{"compound": "LaScSi₂O₇", "space_group": "C2", "method": "PBE", "remark": "doubtful", "hole eff. mass (directional harmonic avg.) [m₀]": 2.056}
{"compound": "fluorite-type PtGa2", "space_group": "Fm-3m", "method": "LDA", "volume per atom [Å³/atom]": 16.8, "experiment": "volume 17.21 Å³/atom (diffraction)"}
{"compound": "cesium magnesium bromide", "space_group": "P6₃/mmc", "method": "LAK", "calculated band-gap energy [eV]": 5.09}
{"compound": "Pb2ZrTiO6", "space_group": "P4mm", "system": "+2% uniaxial strain along [100], other dimensions held", "method": "PBE", "remark": "doubtful", "hole eff. mass (directional harmonic avg.) [m₀]": 0.591}
{"compound": "manganese(III) chloride", "system": "atomically thin sheet, in the TiCl₃ lattice", "method": "PBE", "magnetic moment per atom [μ_B/atom]": 1.00}
{"compound": "Hf₂WMo₃N₆", "space_group": "P3m1", "system": "under 4 GPa", "method": "r2SCAN", "density of states within about 0.4 eV of the Fermi energy [states/eV per atom]": 0.339}
{"compound": "CrZr₄NbN₆", "space_group": "P-3m1", "system": "in the CrTi₄NbN₆ lattice", "method": "HSEsol", "calculated band-gap energy [eV]": 0.00}
{"compound": "In₆GaAlP₈", "space_group": "Pm", "method": "PBEsol", "ρ [g cm⁻³]": 4.458, "average nearest-neighbor distance [Å]": 2.472, "unit-cell parameter a [Å]": 7.048, "b [Å]": 4.074, "lattice constant c [Å]": 13.41, "β (conventional cell) [°]": 90.01}
{"compound": "Be₅Sc", "space_group": "P6/mmm", "system": "biaxial ε_∥ = -0.5%, (0001) plane", "method": "PBEsol", "density of states within about 0.2 eV of the Fermi energy [states/eV per atom]": 0.286}
{"compound": "ScCu₂InO₄", "space_group": "P2/m", "system": "biaxial ε_∥ = -1%, (001) plane", "method": "mBJ", "electron effective mass [m₀]": 0.69}
{"compound": "Hg₂BiBr", "space_group": "R3m", "method": "PBE+D3(BJ)", "density of states within about 0.2 eV of the Fermi energy [states/eV per atom]": 0.182, "average Fermi velocity [10⁵ m/s]": 3.534}
{"compound": "MoSnS3Se", "space_group": "Pm", "method": "r²SCAN+rVV10", "density of states within about 0.2 eV of the Fermi energy [states/eV per atom]": 0.311}
{"compound": "Ge₅SiN₈", "space_group": "R-3m", "method": "WC", "electron effective mass [m₀]": 0.40}
{"compound": "Ni₂GeSi", "space_group": "Pmc2₁", "system": "biaxial ε_∥ = +1%, (010) plane", "method": "PBE", "first-shell Si bond distance (max.) [Å]": 2.806, "lattice strain perpendicular to the (010) planes [%]": -0.959}
{"compound": "PbSnPAs", "space_group": "R3m", "method": "LDA", "heat of formation [eV/atom]": 0.08}
{"compound": "Co11Pd3", "space_group": "P3m1", "system": "-1.2% biaxial strain in the (0001) plane", "method": "PBEsol", "calculated band-gap energy [eV]": 0.00}
{"compound": "Cd₂Hg₂STe₃", "space_group": "Pm", "system": "biaxial ε_∥ = +1.2%, (100) plane", "method": "PBEsol", "calculated band-gap energy [eV]": 0.00}
{"compound": "Ba₂TiSnO₆", "space_group": "P4/mmm", "method": "PBE", "ρ [g cm⁻³]": 6.476, "average nearest-neighbor distance [Å]": 2.185, "unit-cell parameter a [Å]": 4.106, "lattice constant c [Å]": 8.171, "mean distance d_avg of the 12 nearest atoms from the Ba site [Å]": 2.899}
{"compound": "B2 RuAl", "space_group": "Pm-3m", "system": "+3% biaxial strain in the (001) plane", "method": "r2SCAN", "density of states within about 0.2 eV of the Fermi energy [states/eV per atom]": 0.752, "average Fermi velocity [10⁵ m/s]": 5.753, "E(ε) − E(0) [meV atom⁻¹]": 25.55, "mean in-plane stress (negative in compression) [GPa]": 10.16}
{"compound": "FeMn₂CSn", "space_group": "P4/mmm", "method": "PBE", "density of states within about 0.2 eV of the Fermi energy [states/eV per atom]": 0.909, "spin polarisation near the Fermi level [%]": -8.17, "largest on-site spin moment [μB]": 1.377}
{"compound": "Ba3Sc2O6", "space_group": "I4/mmm", "method": "PBEsol", "volume per atom [Å³/atom]": 16.4}
{"compound": "NbVO5", "space_group": "Pmn21", "system": "-2% uniaxial strain along [010]", "method": "r2SCAN", "unit-cell parameter a [Å]": 3.708, "b [Å]": 3.925, "lattice constant c [Å]": 12.41, "ρ [g cm⁻³]": 4.117, "average nearest-neighbor distance [Å]": 1.771, "d_min(Nb–first shell) [Å]": 1.784}
{"compound": "HfWN2", "space_group": "P-6m2", "system": "-1.2% biaxial strain in the (0001) plane", "method": "r2SCAN", "volume per atom [Å³/atom]": 10.6}
{"compound": "α-scandium", "method": "PBEsol", "c33 [GPa]": 106.1, "c44 [GPa]": 32.36, "VRH Poisson's ratio": 0.250, "polycrystalline P-wave velocity [km/s]": 5.720, "polycrystalline transverse sound velocity [km/s]": 3.302, "Debye temperature derived from elastic moduli [K]": 380.3, "experiment": "C33 107 GPa (295 K, measured values compiled by Hearmon), C44 27.7 GPa (α, hcp, 300 K), Poisson's ratio 0.279 (polycrystal, 295 K), longitudinal speed of sound 5.57 km/s (polycrystal, transducer transit time), transverse speed of sound 3.07 km/s (polycrystal, transducer transit time), Debye temperature 346 K (calorimetric, limit T to 0 K)"}